HfMoCN (R3m)
functional: AM05
volume: 10.8 Å³ per atom

cubic perovskite BaTiO3, starting symmetry: Pmmm
functional: PBE+U
volume: 13.2 Å³ per atom
measured: volume 13.14 Å³/atom (298 K, diffraction)

AgCuPdSn (F-43m), on the lattice of AgCuNiSn
functional: DFT-PBEsol
mean distance to the nearest neighbour: 2.680 Å
mean distance from the Pd site to its 8 nearest neighbours: 2.680 Å

Co2PtPd2Ni3 (Pmm2)
functional: DFT-PBE
density of states within about 0.2 eV of the Fermi level: 1.418 states/eV per atom
spin polarisation near the Fermi level: -77.02 %
largest spin moment on one atom: 1.913 μB